First-principles data

When monoclinic Cd2Zn3O5 (#8) (under uniaxial strain of -2.4% in the [100] direction) is calculated with r2SCAN, the strain-induced change in total energy is 2.862 meV per atom and the uniaxial stress (+ tensile, − compressive) is -2.799 GPa.

Experiment gives GaP (F-43m) a volume of 20.24 Å³/atom (diffraction). We ran r2SCAN on GaP and found that its V/N is 20.3 Å³/atom.

In experiments on PdCoO2 (R-3m), the bulk modulus is 224 GPa (3-layer polytype, powder, high-pressure XRD to 10 GPa). When delafossite PdCoO2 is calculated with PBEsol, the bulk modulus B is 233 GPa.

When YGaAl2N4 (Cm) is calculated with LC-ωPBE, the computed minimum direct energy gap is 9.203 eV.

When orthorhombic Fe3PtB2 (#42) is calculated with PBEsol, the minimum optical phonon frequency ω_min at the Γ point (imaginary modes negative) is 47.07 cm⁻¹.

When monoclinic GaTaO4 (#12) is calculated with r2SCAN, the static relative permittivity is 13.2.

When rhombohedral Lu3MoO6 (#148) is calculated with PET-OMat-S (machine-learned potential), the V/N is 13.6 Å³/atom.

When monoclinic MgZn2SbAs (#12) is calculated with AM05, the density of states N(E) averaged over approximately E_F ± 0.4 eV is 0.138 states/eV per atom.

We ran r2SCAN on HgTl2PbBr4 (C2/m) and found that its cell parameter a is 13.86 Å, its unit cell dimension b is 4.530 Å, its length of lattice vector c is 9.458 Å, its ρ_calc is 6.829 g/cm3, its average nearest-neighbour interatomic distance is 3.131 Å and its β (conventional cell) is 111.5 deg.

When orthorhombic AuNCO (#63) is calculated with rVV10, the minimum optical phonon frequency ω_min at the Γ point (imaginary modes negative) is 26.60 cm⁻¹.

When ZrMoN2 (Amm2) is calculated with PET-OMat-S (machine-learned potential), the formation energy is -0.99 eV per atom.

We ran MACE-MPA-0 (machine-learned potential) on MnFe2Zn4 (R-3m) and found that its minimum optical phonon frequency ω_min at the Γ point (imaginary modes negative) is 89.46 cm⁻¹.